{"compound": "Sn8SSe6Te", "space_group": "Cmmm", "system": "on the lattice of Pb8SSe6Te", "method": "DFT-r2SCAN", "mean distance to the nearest neighbour [Å]": 3.047, "mean distance from the Sn site to its 6 nearest neighbours [Å]": 3.100}
{"compound": "Zn3Mg3S2Se2Te2", "space_group": "P1", "method": "DFT-r2SCAN", "volume [Å³ per atom]": 25}
{"compound": "Pb5Si2C", "space_group": "P3m1", "method": "DFT-HSE06", "remark": "without LO-TO splitting", "top optical phonon [cm⁻¹]": 879}
{"compound": "Zn3CdSe3Te", "space_group": "Pmm2", "system": "+1.2% uniaxial strain along [010]", "method": "DFT-HSE06", "calculated band gap [eV]": 1.7}
{"compound": "MoK2Cl4Br2", "space_group": "I4/mmm", "method": "HISS", "volume [Å³ per atom]": 29}
{"compound": "MnInGaTe4 (manganese indium gallium telluride)", "space_group": "I-4", "method": "DFT-PBEsol", "remark": "not the ground state; without LO-TO splitting", "top optical phonon [cm⁻¹]": 204}
{"compound": "MgS2O6", "space_group": "R3", "method": "r2SCAN+D3(BJ)", "remark": "doubtful", "lattice constant c [Å]": 16.50}
{"compound": "NaLiAu2Pb2Te4", "space_group": "P2", "system": "-3% uniaxial strain along [100], other dimensions held", "method": "DFT-PBEsol", "remark": "without LO-TO splitting", "top optical phonon [cm⁻¹]": 281}
{"compound": "Co2NiSiGe", "space_group": "P-6m2", "method": "MS-B86bl", "energy of formation [eV per atom]": -0.2}
{"compound": "Ca2AuMg intermetallic", "space_group": "P4/mmm", "method": "DFT-HSE06", "bulk modulus [GPa]": 35}
{"compound": "Al4PAs2Sb", "space_group": "R3m", "method": "PET-OMAD-S (machine-learned potential)", "shear modulus (Hill average) [GPa]": 32.18, "Young's modulus (Hill average) [GPa]": 82.79, "elastic constant C11 [GPa]": 110.2, "elastic constant C12 [GPa]": 43.74, "elastic constant C13 [GPa]": 36.60, "elastic constant C33 [GPa]": 127.8}
{"compound": "La2FeMo3C4 (lanthanum iron molybdenum carbide)", "space_group": "C222", "method": "DFT-PBEsol", "remark": "doubtful: the cell and its end members may not have kept one structure", "energy of mixing from LaFe2C2 and LaMo2C2 in the I4/mmm structure [meV/atom]": 45.49}
{"compound": "Pb2CdSnSe4", "space_group": "R3m", "method": "optB88-vdW", "hole mass (harmonic mean over directions) [m_e]": 0.254}
{"compound": "Si7C", "space_group": "I-42m", "system": "at 2.5 GPa", "method": "sX-LDA", "calculated band gap [eV]": 0.6}
{"compound": "AlTa3C2 MAX phase", "system": "at 4 GPa", "method": "DFT-PBEsol", "lowest optical phonon at the zone centre (negative if imaginary) [cm⁻¹]": 51.39}
{"compound": "LaPb3 intermetallic", "space_group": "R-3m", "method": "HISS", "volume [Å³ per atom]": 30, "expt.": "LaPb3 (Pm-3m): volume 30.16 Å³/atom (diffraction)"}
{"compound": "Hf2CN", "space_group": "Pmmn", "method": "DFT (LDA)", "energy of formation [eV per atom]": -1.7}
{"compound": "Sr4TiSnO8 (strontium titanium tin oxide)", "space_group": "C2/m", "method": "r2SCAN+D3(BJ)-ATM", "static permittivity": 24}
{"compound": "HgCdTeSe", "space_group": "Cm", "method": "DFT-PBEsol", "remark": "without LO-TO splitting", "top optical phonon [cm⁻¹]": 177}
{"compound": "Pb3O4 (lead oxide)", "space_group": "Pbam", "system": "+4.5% uniaxial strain along [010], other dimensions held", "method": "DFT-PBEsol", "calculated band gap [eV]": 0.9, "expt.": "unstrained Pb3O4 (P42/mbc): band gap 2.1 eV (powder, optical)"}
{"compound": "Mo4Cu intermetallic", "space_group": "I4/m", "system": "on the lattice of Mo4Ag", "method": "DFT-r2SCAN", "density of states within about 0.2 eV of the Fermi level [states/eV per atom]": 0.867, "Drude plasma energy (mean over directions) [eV]": 4.661, "Drude plasma energy (in the basal plane) [eV]": 4.377, "Drude plasma energy (along c) [eV]": 5.184, "resistivity times mean free path, ρλ (mean over directions) [10⁻¹⁶ Ω m²]": 9.448, "resistivity times mean free path, ρλ (in the basal plane) [10⁻¹⁶ Ω m²]": 10.78}
{"compound": "Rb2HfIBr5", "space_group": "I4mm", "method": "DFT-PBEsol", "volume [Å³ per atom]": 35}
{"compound": "Na3Ag3Sb2 (sodium silver antimonide)", "space_group": "R-3m", "system": "+2% uniaxial strain along [0001]", "method": "MACE-MPA-0 (machine-learned potential)", "remark": "without LO-TO splitting", "top optical phonon [cm⁻¹]": 193}
{"compound": "SnSi4C5", "space_group": "I-4m2", "method": "PET-MAD-S 1.6+D3(BJ) (machine-learned potential)", "shear modulus (Hill average) [GPa]": 152.2, "Young's modulus (Hill average) [GPa]": 363.1, "elastic constant C11 [GPa]": 445.4, "elastic constant C12 [GPa]": 22.30, "elastic constant C13 [GPa]": 125.3, "elastic constant C33 [GPa]": 335.5}
{"compound": "Zr2RuN3 (zirconium ruthenium nitride)", "space_group": "P-3m1", "method": "PBEsol+DMFT", "largest lasting moment of a d shell in the paramagnet [μB]": 0.000, "largest instantaneous moment of a d shell [μB]": 1.303, "mass enhancement of the quasiparticles": 1.020}
{"compound": "MoNi3 intermetallic", "space_group": "Pmmm", "method": "MACE-MPA-0 (machine-learned potential)", "elastic Debye temperature [K]": 439.0}
{"compound": "Al4NAs2P", "space_group": "P3m1", "method": "GFN1-xTB (tight binding)", "bulk modulus [GPa]": 72}
{"compound": "TiPtCu", "space_group": "P-6m2", "method": "r2SCAN+SOC", "volume [Å³ per atom]": 14}
{"compound": "Mg2CoZn2Hg intermetallic", "space_group": "C2/m", "method": "DFT-r2SCAN", "density [g/cm³]": 7.469, "mean distance to the nearest neighbour [Å]": 2.664, "lattice constant a [Å]": 8.780, "lattice constant b [Å]": 5.012, "lattice constant c [Å]": 5.273, "β of the conventional cell [°]": 122.8}
{"compound": "Rh2MgIn intermetallic", "space_group": "P4/mmm", "method": "r2SCAN+SOC", "density of states within about 0.2 eV of the Fermi level [states/eV per atom]": 0.315, "mean Fermi velocity [10⁵ m/s]": 6.684}
{"compound": "ZrCuAl2 intermetallic", "space_group": "P4/mmm", "method": "HISS", "calculated band gap [eV]": 0.0}
{"compound": "Rb4HIBr2", "space_group": "P2/m", "method": "SCAN+rVV10", "calculated smallest direct gap [eV]": 3.871}